Calculated properties

YIn3O6 (R3) / PBE (remark: doubtful) / hole effective mass mh* harmonically averaged over directions: 3.422 mₑ
Nb (Im-3m) / r²SCAN / D(E) averaged from about 0.2 eV below to about 0.2 eV above EF: 1.454 states/eV per atom / Fermi velocity averaged over the Fermi surface: 5.818 10⁵ m/s
PbHgSeTe (P3m1) / MACE-MPA-0 (machine-learned potential) / lowest optical phonon frequency at Γ (imaginary shown as negative): 18.03 cm⁻¹
TiMo3S4Se4 (Pmm2), (010) biaxial strain, ε = +2% / LDA / volume per atom: 18.9 A^3/atom
CaB2SnO6 (R-3) / PBE (remark: without LO-TO splitting) / top zone-centre optical mode: 1195 cm⁻¹
Al2PSb (R3m), -0.8% biaxial strain in the (11-20) plane / PBEsol / E_strain: 1.382 meV per atom / direction-averaged in-plane stress σip (positive for tension): -1.092 GPa
PbMnI4 (R-3m) / PBE+D3(BJ) / hole effective mass mh* harmonically averaged over directions: 1.034 mₑ / Hill shear modulus: 8.38 GPa / VRH-averaged elastic modulus E: 21.45 GPa / elastic constant C11: 34.00 GPa / elastic constant C12: 13.35 GPa / elastic constant C13: 8.18 GPa
Cu2InGaO4 (P-3m1) / PBE / volume per atom: 12.8 A^3/atom
YTiSi (P4/nmm) / PBE (remark: without LO-TO splitting) / top zone-centre optical mode: 292 cm⁻¹
BiSb7Te12 (R3m), (0001) biaxial strain, ε = -1% / PBE+D3(BJ) / a-axis lattice constant: 8.490 Å / cell parameter along the c axis: 30.18 Å / ρ: 6.856 g/cc / nearest-neighbor distance averaged over all atoms: 3.021 Å / shortest bond length from Bi to its first coordination sphere: 3.069 Å / longest Bi bond length in the first coordination shell: 3.183 Å
orthorhombic barium indium oxide, -1% strain applied along the [100] axis / PBEsol / volume per atom: 16.8 A^3/atom; vs observed: unstrained Ba2In2O5 (Ima2): volume 16.97 Å³/atom (diffraction)
CuCd (Pm-3m), biaxially strained by +1.5% in the (001) plane, cell otherwise fixed / PBEsol (remark: without LO-TO splitting) / top zone-centre optical mode: 157 cm⁻¹
zinc-blende indium monoantimonide (F-43m) / r²SCAN / volume per atom: 35.2 A^3/atom; vs observed: volume 33.85 Å³/atom (diffraction)
NiCu (Cmmm), at 6 GPa / EAM (force field) / volume per atom: 11.1 A^3/atom
Cs2NaLaCl6 (cesium sodium lanthanum chloride) (P4/mmm), under 2 GPa / HSE06@PBE / calculated band gap: 5.29 eV
AgSnF6 (P-1) / PET-MAD-S 1.6 (machine-learned potential) / heat of formation: -2.14 eV per atom
fluorite-type CoSi2 (Fm-3m), +2.4% uniaxial strain along [111] / GFN1-xTB (tight binding) (remark: without LO-TO splitting) / top zone-centre optical mode: 332 cm⁻¹
SrCaTi2O6 (P4mm), (001) biaxial strain, ε = +2.4% / MACE-MPA-0 (machine-learned potential) / E_strain: 11.75 meV per atom / direction-averaged in-plane stress σip (positive for tension): 6.476 GPa
Lu3Sc5Te (P-62m) / r²SCAN / D(E) averaged from about 0.2 eV below to about 0.2 eV above EF: 0.952 states/eV per atom
Ti2ZrN3 (P2/m) / LAK (remark: doubtful: it includes the strain energy of another functional's geometry) / heat of formation: -1.76 eV per atom
MoBr6 (Im-3m) / r2SCAN+rVV10 (remark: doubtful) / hole effective mass mh* harmonically averaged over directions: 2.405 mₑ
Tl2Na2PBr (P4mm) / PBE (remark: without LO-TO splitting) / top zone-centre optical mode: 233 cm⁻¹
HgZnSeTe (P3m1) / PET-OMAD-S+D3(BJ) (machine-learned potential) (remark: without LO-TO splitting) / top zone-centre optical mode: 186 cm⁻¹
TiW (Cmmm), +2.4% strain applied along the [001] axis / PBE / a-axis lattice constant: 3.146 Å / b lattice parameter: 4.517 Å / cell parameter along the c axis: 4.595 Å / ρ: 11.78 g/cc / nearest-neighbor distance averaged over all atoms: 2.753 Å / shortest bond length from Ti to its first coordination sphere: 2.753 Å
CdMnS2 (R3m) / PBEsol (remark: not the ground state) / ρ: 4.200 g/cc / nearest-neighbor distance averaged over all atoms: 2.415 Å / a-axis lattice constant: 4.027 Å / cell parameter along the c axis: 19.55 Å / minimum pair distance r_min around Cd sites: 2.510 Å
CaZnSeTe (P3m1) / MACE-MPA-0 (machine-learned potential) / heat of formation: -1.10 eV per atom
Hf2TiN3 (C2/m), +1.2% strain applied along the [001] axis / PBE / longest Hf bond length in the first coordination shell: 2.293 Å / mean transverse normal strain: -0.311 %
MnCoAl2 (P4/mmm), (110) biaxial strain, ε = +1.2% / PBEsol / D(E) averaged from about 0.2 eV below to about 0.2 eV above EF: 0.685 states/eV per atom / Fermi velocity averaged over the Fermi surface: 2.878 10⁵ m/s / electron spin polarization in an energy window around EF: -66.60 % / max. atomic spin moment ms: 1.595 μB / E_strain: 3.123 meV per atom / direction-averaged in-plane stress σip (positive for tension): 3.114 GPa
NiCoSi4 (R-3m), under 16 GPa / LAK / D(E) averaged from about 0.4 eV below to about 0.4 eV above EF: 0.157 states/eV per atom
MgCr2S4 (Fd-3m), on the lattice of CdCr2S4 / PBEsol (remark: without LO-TO splitting) / top zone-centre optical mode: 362 cm⁻¹
KLiSnN2 (P-4m2), (100) biaxial strain, ε = +0.5% / PBEsol (remark: without LO-TO splitting) / top zone-centre optical mode: 553 cm⁻¹
AgGaSSe, nanosheet / PBEsol / nearest-neighbor distance averaged over all atoms: 2.417 Å / vertical distance between the top and bottom atoms: 4.021 Å / a-axis lattice constant: 3.946 Å / average nearest-neighbor distance at the 4-coordinate Ag site: 2.362 Å